Computed values

SnNi2As(0 0 1) surface (space group Pmmn), thickness t = 6.5 Å by PBEsol => specific surface energy 1.14 J/m²
Cu4YCa2Ge4 (space group C2/m) by HSE06 => density of states within about 0.4 eV of the Fermi energy 0.332 states/eV per atom
Bi5PtSr8 (space group I-4) by r2SCAN => density of states within about 0.4 eV of the Fermi energy 0.539 states/eV per atom
Al3Cu2NiIr2 (space group Cmm2), point defect Pt_Ni, 1/4 substitution by HSE06 (remark: doubtful: it includes the strain energy of another functional's geometry) => substitution energy -0.55 eV
Cs2SrSn2S4 (space group C2/m) by HSE06 => calculated band gap 1.42 eV
1T-VBr2, nanosheet, 2 monolayers by GW (G0W0@r2SCAN) (remark: not the ground state) => calculated band gap 4.32 eV
orthorhombic perovskite InLaO3, point defect Ca_La, 1/8 substitution by r2SCAN+rVV10 (remark: doubtful: the moment doesn't fit the electron count, so bands are partly filled on this k-mesh) => total magnetization of the cell 0.635 μB, largest atomic spin magnetic moment 0.036 μB
CsSbF4(1 0 0) surface (space group C2), thickness t = 3.8 Å by HSE06 => calculated band gap 5.65 eV
Fe2Sm2O3Se2(1 0 0) surface (space group I4/mmm), thickness t = 3.9 Å by r2SCAN => magnetic moment 2.06 μB per atom
CaYSeS (space group R3m), neutral Y interstitial, 28-atom cell, from the pure elements by PET-OMat-S (machine-learned potential) => formation energy E_f 5.28 eV
In3AsSSe2(1 0 0) surface (space group Pmn21), thickness t = 6.2 Å by HISS => calculated band gap 2.23 eV
BiAuPd4Mg2(11-20) surface (space group R-3m), thickness t = 6.8 Å by HSE06 (remark: doubtful: it includes the strain energy of another functional's geometry) => specific surface energy 0.93 J/m²
Zr7TiCo4 (space group C2/m), close pair by r2SCAN+SOC => density of states within about 0.4 eV of the Fermi energy 1.054 states/eV per atom
Co4Fe3Ni (space group P-6m2) by PBEsol (remark: doubtful) => density of states within about 0.4 eV of the Fermi energy 1.461 states/eV per atom, spin polarization around the Fermi energy -23.53 %
AuCaSr2(0 1 0) surface (space group Pnma), thickness t = 20.6 Å by r2SCAN+SOC => work function Φ 2.56 eV
BiCaO2Cl(0 0 1) surface (space group P21/m), thickness t = 14.9 Å by r2SCAN => conduction band minimum below the vacuum level 0.77 eV
CoTlCl3 (space group P63/mmc), neutral point defect O_i, 30-atom supercell by HISS => total magnetization of the cell 18 μB, largest atomic spin magnetic moment 2.725 μB
RhScLaSi2(1 0 0) surface (space group I-4m2), thickness t = 4.2 Å by TASK (remark: doubtful) => density of states within about 0.2 eV of the Fermi energy 0.525 states/eV per atom
Sn2Pb2S3Te (space group P-1), neutral point defect Vac_S (next to 2 Pb and 4 Sn), 32-atom supercell by r2SCAN => average outward displacement of the defect's nearest neighbors -0.097 Å, maximum displacement of a host atom from its unrelaxed position 0.645 Å
Ag3Mg4 (space group R-3) by TM (remark: doubtful) => density of states within about 0.4 eV of the Fermi energy 0.320 states/eV per atom
Ga2In3Tl3C6 (space group Pm) by HSE06 (remark: doubtful: it includes the strain energy of another functional's geometry) => mixing enthalpy with respect to Pm In3Ga5C6 and Pm Tl5In3C6 44.29 meV atom⁻¹
La6AsP2Te3 (space group P-1), neutral P interstitial, 36-atom cell, from the pure elements by AM05 (remark: doubtful: it includes the strain energy of another functional's geometry) => formation energy E_f 1.17 eV
MgP4 (space group P21/c), point defect Sn_P (4-fold site), 1/32 substitution by MS0 => total magnetization of the cell 1 μB, largest atomic spin magnetic moment 0.318 μB
CaSe2O5 (space group C2/c) by HSE06 => calculated band gap 5.06 eV
NbTa2(1 0 0) surface (space group I4/mmm), thickness t = 11.5 Å by PBEsol => specific surface energy 2.78 J/m²
Ta3GeSi5(0 0 1) surface (space group C2), thickness t = 13.2 Å by r2SCAN => specific surface energy 2.49 J/m²
MnSr2O3F(1 0 0) surface (space group P4/nmm), thickness t = 3.8 Å by r2SCAN+rVV10 (remark: not the ground state; doubtful: it includes the strain energy of another functional's geometry) => specific surface energy 0.98 J/m²
In2Pd5Sc (space group I4/mmm), neutral point defect Vac_Sc, 32-atom supercell by r2SCAN => average outward displacement of the defect's nearest neighbors -0.011 Å, maximum displacement of a host atom from its unrelaxed position 0.059 Å
Sb6S2Te7 (space group C2/m) by PET-MAD-S 1.6+D3(BJ) (machine-learned potential) => average volume per atom 31.0 Å3/atom
Cu3Pd5 (space group Cmmm), neutral point defect Vac_Pd (site 3 of 3), 32-atom supercell by HISS => density of states within about 0.4 eV of the Fermi energy 0.427 states/eV per atom
ScZn3InO6 (space group R3m), Al substituting for Zn (site 3 of 3), 1 in 9 by r2SCAN => substitution energy -2.63 eV
NiCl2 (space group P63mc) by MS2 => directional harmonic mean hole mass ⟨1/m_h*⟩⁻¹ 1.184 m₀, largest atomic spin magnetic moment 1.596 μB; vs observed: NiCl2 (R-3m): ordered moment = 2.11 μB (for Ni)